First-principles data

We ran PET-OMat-S (machine-learned potential) on Cs$_2$GeCl$_5$Br [I4mm] (-0.8% uniaxial strain along [110]) (remark: without LO-TO splitting) and found that its highest phonon wavenumber at q = 0 (without LO–TO splitting) is 280 1/cm.

When ordered Cd$_{0.6}$Hg$_{0.4}$Se [I$\bar{4}$m2] (-2% uniaxial strain along [100]) is calculated with Stillinger-Weber (force field) (remark: without LO-TO splitting), the highest phonon wavenumber at q = 0 (without LO–TO splitting) is 257 1/cm.

We ran PET-OMat-S+D3(BJ) (machine-learned potential) on ordered In$_{0.75}$Al$_{0.25}$As [R3m] (+0.8% uniaxial strain along [11-20]) (remark: without LO-TO splitting) and found that its highest phonon wavenumber at q = 0 (without LO–TO splitting) is 351 1/cm.

We ran r2SCAN on scandium orthovanadate (ScVO$_4$) [P2/c] (at 6 GPa) (remark: without LO-TO splitting) and found that its highest phonon wavenumber at q = 0 (without LO–TO splitting) is 883 1/cm. Measurements on ScVO4 (I41/a) at ambient pressure find a highest zone-centre phonon of 826.1 cm⁻¹ (powder, Raman).

When V$_5$Cr [P4/mmm] (on the lattice of Ta5Cr) is calculated with PET-OMat-S (machine-learned potential) (remark: without LO-TO splitting), the highest phonon wavenumber at q = 0 (without LO–TO splitting) is 174 1/cm.

When VPd$_7$ [I4/mmm] (+2% uniaxial strain along [110], other dimensions held) is calculated with HSE06 (remark: without LO-TO splitting), the highest phonon wavenumber at q = 0 (without LO–TO splitting) is 230 1/cm.

We ran PBEsol on potassium hexafluororuthenate(V) (KRuF$_6$) [R$\bar{3}$] (remark: without LO-TO splitting) and found that its highest phonon wavenumber at q = 0 (without LO–TO splitting) is 646 1/cm.

When Pb$_2$CaBiBr$_2$Cl [P4/mmm] is calculated with LDA (remark: without LO-TO splitting), the highest phonon wavenumber at q = 0 (without LO–TO splitting) is 208 1/cm.

We ran r2SCAN on Ag$_2$Al$_3$ [P$\bar{3}$m1] (remark: without LO-TO splitting) and found that its highest phonon wavenumber at q = 0 (without LO–TO splitting) is 298 1/cm.

When corundum-type divanadium trioxide (-3.6% biaxial strain in the (10-10) plane, other dimensions held) is calculated with r2SCAN (remark: without LO-TO splitting), the highest phonon wavenumber at q = 0 (without LO–TO splitting) is 656 1/cm.

When BaMgCu [P4/nmm] is calculated with r2SCAN (remark: without LO-TO splitting), the highest phonon wavenumber at q = 0 (without LO–TO splitting) is 260 1/cm.

We ran r2SCAN on CdPd2Cu [Fm-3m] (remark: without LO-TO splitting) and found that its highest phonon wavenumber at q = 0 (without LO–TO splitting) is 192 1/cm.